Calculated properties

formula & space group & observed & functional & volume [Å³/atom] \\
\hline
WS$_2$O & P4/mmm, No. 123 & - & PET-OMAD-S (machine-learned potential) & 21 \\
ScTi$_3$In$_3$ & P6$_3$/m, No. 176 & - & PBEsol & 19 \\
dicobalt carbide (Co$_2$C) & Pnnm, No. 58 & volume = 9.38 Å³/atom (diffraction) & PBEsol & 9 \\
In5AlAs6 & P31m & - & HSE06 & 27 \\
HfTi$_3$C$_2$As$_2$ & P3m1, No. 156 & - & r2SCAN & 14 \\
HfTa$_2$Te$_6$ & C2/m, No. 12 & - & r2SCAN+D3(BJ) & 28 \\
Cd$_8$La$_2$LiZn & Pmm2, No. 25 & - & r2SCAN & 23 \\
TaNb3Cr4B8 & Cm & - & MACE-MPA-0 (machine-learned potential) & 10 \\
SnPb6GeSe8 & Cm & - & r2SCAN+rVV10 & 31 \\
Pt$_5$Cu$_7$ & C2/m, No. 12 & - & r2SCAN & 13 \\
Hf$_3$Pt$_2$NiAl$_3$ & P-62m, No. 189 & - & OFR2 & 16 \\
Ce$_2$Cu$_2$In & P4/mbm, No. 127 & - & r2SCAN & 22 \\